Q: What does HSE06 give for orthorhombic Ca2Mg2ThGe3O12 (Ibca, No. 73)?
A: The calculated smallest direct band-gap energy E_g,dir is 4.90 eV.

Task: estimate the r²SCAN result for cubic Cd3GeTe4 (P-43m, No. 215).
Answer: calculated smallest direct band-gap energy E_g,dir 1.39 eV

Task: estimate the HSE06+D3 result for rhombohedral WBSe3 (R3m, No. 160).
Answer: calculated smallest direct band-gap energy E_g,dir 2.27 eV, calculated E_g (with SOC) 1.42 eV, mass per unit volume 8.17 g/cm^3 and formation energy with respect to competing phases 11 meV atom⁻¹

Task: estimate the r²SCAN result for monoclinic HfMoO4 (P21/c, No. 14).
Answer: calculated smallest direct band-gap energy E_g,dir 0.99 eV

Task: estimate the HSE06 result for tetragonal MgZnHfO4 (P4122, No. 91).
Answer: calculated smallest direct band-gap energy E_g,dir 5.28 eV

Q: What does HSE06 give for monoclinic InVO4 (C2/m, No. 12)?
A: The calculated smallest direct band-gap energy E_g,dir is 4.68 eV and the calculated E_g (with SOC) is 4.53 eV.

Q: What does HSE06 give for InAlN2 (Pmc21)?
A: The calculated smallest direct band-gap energy E_g,dir is 2.54 eV and the calculated E_g (with SOC) is 2.54 eV.
In experiments on Al0.5In0.5N (alloy, wurtzite, P63mc), the optical gap is 2.56 eV (film, sputtered on sapphire, degenerate n-type 10^20-10^21 cm-3, Burstein-Moss shifted).

Q: What does HSE06 give for monoclinic In5RhTe3O18 (C2, No. 5)?
A: The calculated smallest direct band-gap energy E_g,dir is 2.33 eV.

Task: estimate the HSE06 result for hexagonal SrAgAs (P63/mmc, No. 194).
Answer: calculated smallest direct band-gap energy E_g,dir 0.36 eV and calculated E_g (with SOC) 0.29 eV

Task: estimate the r²SCAN+U result for BaPb2F6 (P-3m1).
Answer: calculated smallest direct band-gap energy E_g,dir 5.25 eV

Task: estimate the HSE06 result for orthorhombic TiO(SO4) (Pnma, No. 62).
Answer: calculated smallest direct band-gap energy E_g,dir 3.77 eV, mass per unit volume 2.78 g/cm^3 and formation energy with respect to competing phases -44 meV atom⁻¹
Measurements on TiO(SO4) (phase not stated) find a density of 2.96 g/cm³.

Q: What does HSE06 give for tetragonal Mg3Co2F12 (P-421m, No. 113)?
A: The calculated smallest direct band-gap energy E_g,dir is 4.33 eV.

Q: What does HSE06 give for low-temperature monoclinic BiPO4?
A: The calculated smallest direct band-gap energy E_g,dir is 5.42 eV and the calculated E_g (with SOC) is 4.62 eV.
In the lab, it shows a band gap of 3.92 eV (powder, diffuse reflectance).

Q: What does HSE06 give for NdTaO4 (P2/c) (remark: 4f levels left out)?
A: The calculated smallest direct band-gap energy E_g,dir is 5.96 eV.

Task: estimate the HSE06 result for cubic Hf3SiO8 (P-43m, No. 215).
Answer: calculated smallest direct band-gap energy E_g,dir 6.07 eV and calculated E_g (with SOC) 6.03 eV

Q: What does HSE06 give for tetragonal SrTa2O6 (P4/m, No. 83)?
A: The calculated smallest direct band-gap energy E_g,dir is 4.22 eV, the mass per unit volume is 7.46 g/cm^3 and the formation energy with respect to competing phases is 48 meV atom⁻¹.
In experiments on SrTa2O6 (orthorhombic, Pnma), the band gap is 4.4 eV.

Q: What does HSE06 give for half-Heusler TiNiSn?
A: The calculated smallest direct band-gap energy E_g,dir is 1.59 eV and the calculated E_g (with SOC) is 0.60 eV.

Task: estimate the r²SCAN result for monoclinic Be2Ge2AsP3 (Pc, No. 7).
Answer: calculated smallest direct band-gap energy E_g,dir 1.43 eV

Task: estimate the HSE06 result for rhombohedral LaWN3.
Answer: calculated smallest direct band-gap energy E_g,dir 2.31 eV, calculated E_g (with SOC) 1.99 eV, mass per unit volume 9.44 g/cm^3 and formation energy with respect to competing phases -56 meV atom⁻¹
In experiments on LaWN3 (R3c), the smallest direct gap is 2.2 eV (powder) and the band gap is 1.2 eV (powder).

Task: estimate the HSE06 result for orthorhombic V2W3O12 (Pbcn, No. 60).
Answer: calculated smallest direct band-gap energy E_g,dir 2.53 eV

Task: estimate the HSE06 result for monoclinic BaSr2Mn2O6(SeO3) (P21, No. 4).
Answer: calculated smallest direct band-gap energy E_g,dir 3.95 eV

Task: estimate the HSE06 result for trigonal Ba2AlNbO6 (P-3m1, No. 164).
Answer: calculated smallest direct band-gap energy E_g,dir 4.28 eV and calculated E_g (with SOC) 4.27 eV

Task: estimate the HSE06 result for Sr2OSe (Pmmn).
Answer: calculated smallest direct band-gap energy E_g,dir 3.21 eV and calculated E_g (with SOC) 3.16 eV

Task: estimate the HSE06 result for triclinic Na4Sb2O5 (P-1, No. 2).
Answer: calculated smallest direct band-gap energy E_g,dir 3.33 eV

Task: estimate the GGA-PBEsol result for orthorhombic Pb3O4 (Pbam).
Answer: calculated smallest direct band-gap energy E_g,dir 1.26 eV

Q: What does r²SCAN+U give for orthorhombic MgNiGeO4 (Imma, No. 74)?
A: The calculated smallest direct band-gap energy E_g,dir is 3.09 eV.

Q: What does HSE06 give for KYO2 (R-3m)?
A: The calculated smallest direct band-gap energy E_g,dir is 5.87 eV.

Task: estimate the HSE06 result for orthorhombic Li2CuSiS4 (Pmn21, No. 31).
Answer: calculated smallest direct band-gap energy E_g,dir 1.27 eV

Task: estimate the HSE06 result for trigonal Na3ScGe2Se6 (P312, No. 149).
Answer: calculated smallest direct band-gap energy E_g,dir 2.69 eV and calculated E_g (with SOC) 2.65 eV

Q: What does HSE06 give for YHfNbO6 (P2/c)?
A: The calculated smallest direct band-gap energy E_g,dir is 5.35 eV and the calculated E_g (with SOC) is 5.17 eV.

Task: estimate the HSE06 result for monoclinic Ba2Cr2Ti4O13 (C2/m, No. 12).
Answer: calculated smallest direct band-gap energy E_g,dir 3.74 eV, mass per unit volume 4.93 g/cm^3 and formation energy with respect to competing phases 2 meV atom⁻¹

Task: estimate the r²SCANh result for trigonal LiGdMg2Mo6O16 (P3m1, No. 156).
Answer: calculated smallest direct band-gap energy E_g,dir 1.73 eV, mass per unit volume 5.83 g/cm^3 and formation energy with respect to competing phases 4 meV atom⁻¹